Compound & Space group & Case & Method & Mean atomic volume [Å3/atom] & expt. \\
\hline
Li$_{7}$Mg & P$\bar{6}$m2 & - & r2SCAN & 21 & - \\
TaZrTi2O8 & Cmm2 & - & SevenNet-0 (machine-learned potential) & 12 & - \\
YGaN$_{2}$ & P3m1 & (0001)-plane biaxial strain: -1.2% & PBEsol & 14 & - \\
InS & Fm$\bar{3}$m & - & r2SCAN & 22 & InS (Pnnm): volume 23.29 Å³/atom (diffraction) \\
NaLiSb2F12 & R-3m & +1.6% biaxial strain in the (10-10) plane & PBE & 18 & - \\
HfSiC$_{2}$ & P3m1 & - & MACE-MPA-0 (machine-learned potential) & 13 & - \\
YHfC$_{4}$ & Pmmm & (001)-plane biaxial strain: -1% & PET-OMat-S (machine-learned potential) & 10 & - \\
Cu3Zn & Pm-3m & - & PBEsol & 12 & - \\
Cu$_{4}$V$_{3}$SbO$_{8}$ & C2/m & - & PBE+U & 13 & - \\
SnSi$_{2}$C$_{3}$ & I$\bar{4}$m2 & - & LDA & 12 & - \\
CaCo$_{2}$O$_{4}$ & Cmcm & - & PBEsol & 9 & - \\
ScGaO3 & Pnma & - & r2SCAN & 10 & - \\
L10 AuCu & P4/mmm & (001)-plane biaxial strain: -1% & PBEsol & 14 & unstrained AuCu (P4/mmm): volume 14.39 Å³/atom (diffraction) \\
CaSnO$_{3}$ & R$\bar{3}$ & pressure: 6 GPa & PBE+D3(BJ) & 13 & CaSnO3 (R-3) at ambient pressure: volume 13.29 Å³/atom (diffraction) \\
Ag$_{4}$Cu$_{3}$Al & Pmm2 & (100)-plane biaxial strain: +1% & CHGNet 0.3.0 (machine-learned potential) & 16 & - \\
CdN$_{4}$ & C2/m & - & PBEsol & 11 & - \\